Calculated properties

compound & symmetry & case & method & remark & result & lab value \\
\hline
orthorhombic GdFePt & Imma, #74 & +2.4% isotropic strain within the (001) plane & PET-OMat-S (machine-learned potential) & - & strain energy 10.68 meV/atom; mean biaxial stress (tension positive) 3.767 GPa & - \\
monoclinic AlB$_3$N$_4$ & C2/m, #12 & +0.5% isotropic strain within the (001) plane & r2SCAN+rVV10 & - & hole eff. mass (directional harmonic avg.) 1.287 m_e; strain energy 0.910 meV/atom; mean biaxial stress (tension positive) 3.283 GPa & - \\
SnC & P63/mmc & - & PBE+D3(BJ) & - & formation energy 1.31 eV/atom & - \\
monoclinic Mo$_4$S$_7$Se & Cm, #8 & - & PBE+D3(BJ) & - & volume 17.6 Å3/atom & - \\
In3Ga3AlSb7 & R3m & - & DFT-PBE & - & a 4.526 Å; lattice constant c 77.67 Å; density 5.181 g/cm³; mean nearest-neighbour distance 2.731 Å; shortest bond length from Ga to its first coordination sphere 2.689 Å; longest Ga bond length in the first coordination shell 2.746 Å & - \\
Cd2Zn5STe6 & R3m & - & PBE+D3 & - & calculated band-gap energy 0.22 eV & - \\
cubic SrCaHf$_2$O$_6$ & Fm$\bar{3}$m, #225 & - & DFT-PBEsol & - & m$_e$* 0.48 m_e & - \\
trigonal InGa$_3$TeSe$_3$ & P3m1, #156 & under biaxial strain of +3% in the (0001) plane, other dimensions fixed & DFT-HSE06 & doubtful: the step to a band edge, which was taken from another method's bands, may not hold here & calculated smallest valence-to-conduction band gap at the same k-point 0.514 eV & - \\
cubic ZrO2 & Fm-3m & - & DFT (LDA) & - & volume 10.6 Å3/atom & volume 10.99 Å³/atom (diffraction) \\
Sc2Co5B4 & Pbam & - & DFT-PBE & - & total magnetic moment per atom 0.00 Bohr magnetons per atom & - \\
orthorhombic SiC & Pmm2, #25 & - & DFT (LDA) & doubtful: it includes the strain energy of another functional's geometry & formation energy 0.83 eV/atom & SiC (phase not stated): formation enthalpy -65.3 kJ/mol, or -0.338 eV/atom (298 K) \\
β-SnS & Cmcm & - & PET-OMat-S (machine-learned potential) & doubtful: it includes the strain energy of another functional's geometry & formation energy -0.44 eV/atom & SnS (Pnma): formation enthalpy -100.42 kJ/mol (298 K) \\